Li₂GeWO₆ (P4/m, no. 83)
functional: HSE06
calculated VBM–CBM gap: 3.0 eV

gallium antimonide (Cmcm, no. 63), pressure: 2 GPa
functional: PBEsol
calculated VBM–CBM gap: 0.0 eV
measured: GaSb (zincblende, F-43m) at ambient pressure: band gap 0.7 eV (300 K)

YAl₂N₃ (P3m1, no. 156)
functional: r2SCANh
calculated VBM–CBM gap: 3.3 eV

In₅AlP₃As₃ (P3m1, no. 156), strained +1.8% in shear between [11-20] and [1-100]
functional: HSE06@PBE
calculated VBM–CBM gap: 1.0 eV